When NbNO(110) (space group I4_1md, no. 109) (4.2 Å thin film) is calculated with DFT (PBE), the theoretical band gap is 1.1 eV. Experiment gives NbNO (P21/c) a band gap of 2.1 eV (film).
When tetragonal SrTiO3 is calculated with HSE06 hybrid DFT, the theoretical band gap is 3.4 eV. In the lab, SrTiO3 (I4/mcm) shows a band gap of 3.25 eV (perovskite, single crystal, 8 K, time-gated photoluminescence).
We ran PET-OMAD-S (machine-learned potential) on PbBi(010) (space group P2_1/m, no. 11) (13.4 Å thin film) (remark: doubtful) and found that its surface energy is 0.4 J/m2.
We ran SCAN on Al3Sb2As(11-20) (space group P3m1, no. 156) (6.4 Å thin film) and found that its electron affinity is 5.0 eV.
We ran HSEsol on SrBiO2I(100) (space group Cmcm, no. 63) (11.7 Å thin film) and found that its ionization potential is 6.8 eV.
When ferroelectric LiTaO3 (space group R3c, no. 161) is calculated with CHGNet 0.3.0 (machine-learned potential), the elastic constant C44 is 67.22 GPa, the Poisson's ratio (Hill average) is 0.248, the longitudinal speed of sound in a polycrystal is 5.177 km/s, the transverse speed of sound in a polycrystal is 2.996 km/s and the elastic Debye temperature is 446.1 K. Experimentally, it has a C44 of 94 GPa (single crystal, 298 K), a Poisson's ratio of 0.207 (trigonal, 298 K, Hill average of measured adiabatic single-crystal elastic constants), a longitudinal speed of sound of 6.19 km/s (acoustic velocity for backward Brillouin scattering), a transverse speed of sound of 3.514 km/s (trigonal, 298 K, Hill average of measured adiabatic single-crystal elastic constants) and a Debye temperature of 504 K (single crystal, from elastic constants, tantalum-rich crystal, from measured elastic constants).
When the (11-20) surface of Lu (space group P63/mmc) (5.2 Å film) is calculated with WC, the density of states within about 0.2 eV of the Fermi level is 1.812 states/eV per atom.
We ran r2SCAN+D3(BJ) on a nanosheet of ZrSn3S8 (space group P2/m, no. 10) (2 layers thick) and found that its ionization potential is 7.0 eV.
We ran DFT (PBE) on HfTaC2(10-10) (space group R-3m, no. 166) (5.5 Å thin film) (remark: doubtful: it includes the strain energy of another functional's geometry) and found that its surface energy is 3.8 J/m2.
When sphalerite ZnTe is calculated with MACE-MPA-0 (machine-learned potential), the shear modulus (Hill average) is 20.50 GPa, the Young's modulus (Hill average) is 53.57 GPa, the elastic constant C11 is 62.66 GPa, the elastic constant C12 is 37.95 GPa, the elastic constant C44 is 28.78 GPa and the Poisson's ratio (Hill average) is 0.307. As measured, ZnTe (F-43m) has a shear modulus of 23 GPa (polycrystal, 298 K), a Young's modulus of 61.1 GPa, a C11 of 72.2 GPa (cubic), a C12 of 40.7 GPa (300 K), a C44 of 31.2 GPa (300 K) and a Poisson's ratio of 0.3 (isotropic average of measured elastic constants).
We ran DFT (PBE) on a P_O center (6-fold site) in hexagonal La2O3 (space group P-3m1, no. 164) (doped at 1 in 18, biaxially strained by +1.5% in the (0001) plane) and found that its net spin moment of the cell is 1 μB and its largest spin moment on one atom is 0.540 μB.
When Be3ZnS2Se2(11-20) (space group R3m, no. 160) (7.2 Å thin film) is calculated with PET-OMat-S (machine-learned potential), the surface energy is 0.3 J/m2.
When Br substituting for Se in Al2SeS (space group P-6m2) (1 in 8) is calculated with LAK, the net spin moment of the cell is 1 μB and the largest spin moment on one atom is 0.055 μB.
We ran WC on Fe2CoNi(110) (space group P4/mmm, no. 123) (8.1 Å thin film) and found that its magnetic moment is 2.0 μB/atom.
When HfGeO4(001) (space group I4_1/a, no. 88) (5.2 Å thin film) is calculated with HSE06@PBE, the electron affinity is 3.4 eV.
When MnCoPd2 (space group Pmmm, no. 47) is calculated with PET-OMat-S (machine-learned potential), the lowest optical phonon at the zone centre (negative if imaginary) is 98.76 cm⁻¹.
We ran DFT-LDA on TaVSb2O10 (space group Cm, no. 8) (remark: doubtful: the cell and its end members may not have kept one structure) and found that its energy of mixing from TaSbO5 and VSbO5 in the Pm structure is -2.856 meV/atom.
We ran PBE+D3(BJ) on a nanosheet of ε-InSe (2 layers thick) and found that its theoretical smallest direct gap is 1.149 eV. In experiments on InSe (P-6m2), the optical gap is 1.9 eV (film, 2 layers, 300 K, photoluminescence).
When an O_N center (site 4 of 4) in Pb3Hf3N8 (space group Imm2, no. 44) (site fraction 1/16) is calculated with r2SCAN meta-GGA (remark: doubtful: it includes the strain energy of another functional's geometry), the substitution energy is -3.3 eV.
We ran r2SCAN meta-GGA on TaNb2Ge6 (space group C222, no. 21) and found that its formation energy is -0.3 eV/atom.
When a nanosheet of InGaSeTe is calculated with DFT (PBE) (remark: doubtful), the ionization potential is 5.8 eV.
We ran DFT (PBEsol) on a neutral Zn vacancy in zinc-blende ZnSe (space group F-43m) (32-atom cell) (remark: doubtful: the moment doesn't fit the electron count, so bands are partly filled on this k-mesh) and found that its net spin moment of the cell is 0.858 μB and its largest spin moment on one atom is 0.050 μB.
We ran DFT-LDA on a film with its surfaces parallel to the (110) planes of RhAl (around 8 angstroms thick, outermost aluminum swapped out for titanium) and found that its work function is 4.5 eV.
We ran DFT (PBEsol) on a V_S^0 center (site 2 of 4) in a sheet of HfZr2TaS8 (24-atom simulation cell) and found that its height between the outermost atoms is 3.175 Å, its mean outward shift of the defect site's first shell of neighbours is 0.363 Å and its largest shift of a host atom is 0.436 Å.
We ran DFT (PBEsol) on a film with its surfaces parallel to the (100) planes of TiNbO4 (t_film ≈ 10 Å, surface ∥ parent {110}_tet, Se replacing the outermost O) and found that its density of states within about 0.2 eV of the Fermi level is 0.539 states/eV per atom, its spin polarisation near the Fermi level is 17.01 % and its largest spin moment on one atom is 0.486 μB.
When a Ti_Sr^0 center in SrCaTi2O6 (space group I-42m, no. 121) (40-atom cell, μ_i = μ_i(pure element)) is calculated with DFT (PBEsol), the formation energy is 3.7 eV.
When Dy2TaNbO8 (space group P2, no. 3) is calculated with MACE-MPA-0 (machine-learned potential), the volume is 13 Å³/atom.
We ran DFT (PBE) on BaCO3(11-20) (space group R3m, no. 160) (8.1 Å thin film) and found that its surface energy is 0.4 J/m2.
We ran PBE+D3(BJ) on a P_O center (3-fold site) in orthorhombic SrCuO2 (P doping level: 25%) and found that its density of states within about 0.4 eV of the Fermi level is 0.275 states/eV per atom.
We ran r2SCAN meta-GGA on an Al_i^0 center in Al3BN4 (space group Cmc2_1, no. 36) (32-atom simulation cell) and found that its theoretical widest gap near the Fermi level is 1.501 eV and its theoretical gap between filled and empty levels is 0.869 eV.
We ran DFT-LDA on Zn substituting for Pd in La3Pd3As4 (space group I-43d) (16.7% Zn) and found that its density of states within about 0.4 eV of the Fermi level is 0.660 states/eV per atom.
We ran DFT (PBEsol) on an Al_Ge center (next to 2 Se and 1 Te) in a sheet of ordered GeSe0.75Te0.25 (site fraction 1/16) and found that its mean distance from the doped site to its 3 nearest neighbours is 2.646 Å and its change in area per atom is -1.052 %.